Simulation summary

LiAs<sub>5</sub>O<sub>12</sub> (space group Cm) was studied in r2SCANh, where its density equals 4.87 g/cm³.
La<sub>2</sub>CoRuO<sub>6</sub> (lanthanum cobalt ruthenium oxide) (space group R-3) was studied in r2SCAN+U (remark: the magnetic order is undecided), where its magnetic moment equals 0.0 μB/atom.
Sc5Mg3Ru2Cd2 (space group F-43m) (no spin) was studied in r2SCAN, where its density equals 4.71 g/cm³, its cohesive energy equals 3.64 eV/atom and its states at Fermi level equals 0.794 per eV per atom.
NiMnF<sub>6</sub> (nickel manganese fluoride) (space group P-31c) was studied in r2SCAN+U, where its lead of parallel spins with both orders on one structure equals 6.6 meV per magnetic atom, its change of the lead of parallel spins for each 1% more volume equals 0.61 meV per magnetic atom, its excess volume of parallel spins over the opposed order equals 0.37 %, its size of the moments with parallel spins over that in the opposed order equals 1.01, its size of the change in the lead of parallel spins for 1% more volume equals 0.61 meV per magnetic atom and its size of the change of volume that would bring the two orders level equals 9.5 %.
Within PBE, Pb<sub>3</sub>SF<sub>4</sub> (space group R-3m) is found to have a magnetic moment of 0.0 μB/atom.
Experiment gives TlReO4 (P21/c) a volume of 18.22 Å³/atom (diffraction). TlReO4 (space group I41/a) (no spin) was studied in HSE06, where its volume equals 19 Å³/atom.
Within PBE0, MgB<sub>2</sub>O<sub>4</sub> (space group P2<sub>1</sub>/c) is found to have a formation energy of -2.6 eV/atom.
Within PBE, Sn<sub>4</sub>P<sub>3</sub> (tin phosphide) (space group R-3m) is found to have a formation energy of 0.0 eV/atom.
Within r2SCAN+U, NiSeO3·H2O (space group Ama2) is found to have a density of 3.79 g/cm³ and an energy above competing phases of -1 meV/atom.
TaWTe (tantalum tungsten telluride) (space group P4/nmm) was studied in r2SCAN+rVV10, where its volume equals 21 Å³/atom.
Within r2SCAN+U, CaNiTeO6 (space group P312) (element: Li) is found to have a mean voltage of filling it with Li of 3.54 V and a capacity on filling it with Li of 81 mAh/g.
Within r2SCAN+rVV10, Y<sub>7</sub>Rh<sub>5</sub>Te<sub>8</sub> (yttrium rhodium telluride) (space group Amm2) is found to have a calculated band gap of 0.5 eV.
intermetallic W<sub>2</sub>ReRh (space group Pmm2) (nonmagnetic calculation) was studied in r2SCAN, where its density equals 18.12 g/cm³, its cohesive energy equals 7.15 eV/atom and its states at Fermi level equals 0.77 per eV per atom.
As measured, HgSO4 (Pmn21) has a formation enthalpy of -704.2 kJ/mol (orthorhombic, 298 K). Within PBE, HgSO4 (space group Pmn21) is found to have a formation energy of -1.0 eV/atom.
Measurements on FeO(OH) (Cmc21) find a volume of 9.32 Å³/atom (diffraction). FeO(OH) (space group I4/m) was studied in r2SCAN+U, where its volume equals 10 Å³/atom.
LiTbNiSb<sub>2</sub> (lithium terbium nickel antimonide) (space group P4/nmm) was studied in r2SCAN (remark: 4f levels left out), where its calculated band gap equals 0.0 eV.
ScFe2Ga (space group I4/mmm) was studied in r2SCAN, where its formation energy equals -0.1 eV/atom.
Within PBE, MnFe<sub>3</sub>Co<sub>2</sub>Si<sub>2</sub> (manganese iron cobalt silicide) (space group P-4m2) is found to have a formation energy of -0.4 eV/atom.
In the lab, Ca(OH)2 (P-3m1) shows a volume of 10.96 Å³/atom (diffraction). Within r2SCAN+rVV10, Ca(OH)<sub>2</sub> (space group Fdd2) is found to have a volume of 10 Å³/atom.
K<sub>2</sub>Ag<sub>2</sub>TiS<sub>4</sub> (potassium silver titanium sulfide) (space group C222) was studied in r2SCAN+rVV10, where its magnetic moment equals 0.0 μB/atom.
FrAgAt2 (space group P4/nmm) was studied in r2SCAN, where its volume equals 47 Å³/atom.
Within r2SCAN+rVV10, CsK<sub>4</sub>Cl<sub>5</sub> (cesium potassium chloride) (space group C2/m) is found to have a density of 2.19 g/cm³, an energy above competing phases of 72 meV/atom and a cohesive energy of 3.33 eV/atom.
Experimentally, Mo2FeB2 (P4/mbm) has a volume of 10.60 Å³/atom (diffraction). Mo<sub>2</sub>FeB<sub>2</sub> (molybdenum iron boride) (space group Immm) was studied in r2SCAN, where its volume equals 10 Å³/atom.
In experiments on MgMn6Ge6 (P6/mmm), the ordered moment is 2.02 μB (for Mn, 1.4 K, neutron powder diffraction) and the saturation moment per atom is 0.9385 μB (polycrystal, in a saturating field, 5 K, magnetisation at 9 T). MgMn<sub>6</sub>Ge<sub>6</sub> (magnesium manganese germanide) (space group P6/mmm) was studied in r2SCAN (remark: the magnetic order is undecided), where its largest atomic moment equals 2.49 μB, its magnetisation equals 0.00 T, its size of the spin polarisation at Fermi level equals 0.0 % and its lead of parallel spins over the best other order equals 0.0 meV per magnetic atom.
Within r2SCAN, KCu3Te2 (space group P63/mmc) is found to have a magnetic moment of 0.0 μB/atom.
Ce2Rh3Ga (space group R-3m) was studied in r2SCAN, where its calculated band gap equals 0.0 eV.
AlTeBr (space group P2<sub>1</sub>/c) was studied in HSE06, where its calculated least direct gap equals 3.63 eV.
Within r2SCAN+U, NbReO<sub>6</sub> (niobium rhenium oxide) (space group R3) is found to have a density of 5.70 g/cm³ and an energy above competing phases of 12 meV/atom.
Sr<sub>4</sub>Fe<sub>4</sub>O<sub>11</sub> (strontium iron oxide) (space group Pmmm) was studied in r2SCAN, where its formation energy equals -2.3 eV/atom.
Na<sub>3</sub>TaS<sub>4</sub> (sodium tantalum sulfide) (space group I-43m) was studied in PBE, where its volume equals 24 Å³/atom.
Within r2SCAN+rVV10, CsTa3S6 (space group P-62m, No. 189) is found to have a largest atomic moment of 0.05 μB, a magnetisation of 0.02 T and a size of the spin polarisation at Fermi level of 13 %.
Within PBE, CrS (chromium sulfide) (space group Pbcm) is found to have a magnetic moment of 0.0 μB/atom.